We ran DFT-PBEsol on a gallium dopant on an iron site in Ba3FeO4 [No. 167] (sublattice concentration 1/4) and found that its calculated widest gap near the Fermi level is 1.029 eV and its calculated gap between filled and empty levels is 0.000 eV. When Mg23ScB8N24 [No. 139] is calculated with hybrid DFT (HSE06), the calculated widest gap near the Fermi level is 1.141 eV and the calculated gap between filled and empty levels is 0.000 eV. We ran r2SCAN+rVV10 on Mn substituting for Ag (2-fold site) in AgSbS2 [P-1] (1 in 8) and found that its calculated widest gap near the Fermi level is 0.703 eV and its calculated gap between filled and empty levels is 0.703 eV. In the lab, undoped AgSbS2 (phase not stated) shows a band gap of 1.72 eV. We ran r2SCANh on a manganese dopant on a copper site in AgCu2PS4 [No. 121] (sublattice concentration 1/8) and found that its calculated widest gap near the Fermi level is 1.424 eV, its calculated gap between filled and empty levels is 0.596 eV, its net spin moment of the cell is 4 μB and its largest spin moment on one atom is 3.879 μB. When a silver dopant on a calcium site in CaScAuSe3 [No. 11] (sublattice concentration 1/4) is calculated with hybrid DFT (HSE06), the calculated widest gap near the Fermi level is 0.242 eV and the calculated gap between filled and empty levels is 0.000 eV. We ran DFT (LDA) on a silver dopant on a magnesium site (site 3 of 4) in Mg4Zn3O7 [No. 160] (doped with 25% silver) (remark: doubtful: the moment doesn't fit the electron count, so bands are partly filled on this k-mesh) and found that its calculated widest gap near the Fermi level is 1.136 eV and its calculated gap between filled and empty levels is 0.000 eV. When a chlorine dopant on an oxygen site in melilite-type Sr2MnGe2OS6 (sublattice concentration 1/4) is calculated with hybrid DFT (HSE06) (remark: not the ground state), the calculated widest gap near the Fermi level is 2.252 eV, the calculated gap between filled and empty levels is 0.711 eV, the net spin moment of the cell is 19 μB and the largest spin moment on one atom is 4.426 μB. When undoped Sr2MnGe2OS6 (P-421m) is measured, the band gap is 3.2 eV (powder, diffuse reflectance). When B substituting for Si in SiO2 [Im-3m] (1 in 8) is calculated with PBEsol+SOC, the calculated widest gap near the Fermi level is 5.370 eV and the calculated gap between filled and empty levels is 0.029 eV. Experiment gives undoped SiO2 (α-quartz, P3121) a band gap of 8.9 eV. When Al5P4Sb [R3m] is calculated with r2SCANh, the calculated widest gap near the Fermi level is 0.683 eV and the calculated gap between filled and empty levels is 0.683 eV. When Cd3O2S [Cc] is calculated with GW (G0W0@r2SCAN) (remark: doubtful: the k-mesh, or the interpolation on it, may be too coarse), the calculated widest gap near the Fermi level is 0.314 eV and the calculated gap between filled and empty levels is 0.314 eV. We ran DFT (r2SCAN) on a gallium dopant on an indium site in orthorhombic perovskite yttrium indate (sublattice concentration 1/8) and found that its calculated widest gap near the Fermi level is 3.500 eV and its calculated gap between filled and empty levels is 3.500 eV. Measurements on undoped YInO3 (P63cm) find a band gap of 3.8 eV (powder, diffuse reflectance edge). We ran AM05 on Cd substituting for Tl in TlTaF6 [R-3] (1 in 4) (remark: doubtful: a missing or small moment may come from starting with too little spin, or none) and found that its calculated widest gap near the Fermi level is 3.259 eV and its calculated gap between filled and empty levels is 0.000 eV.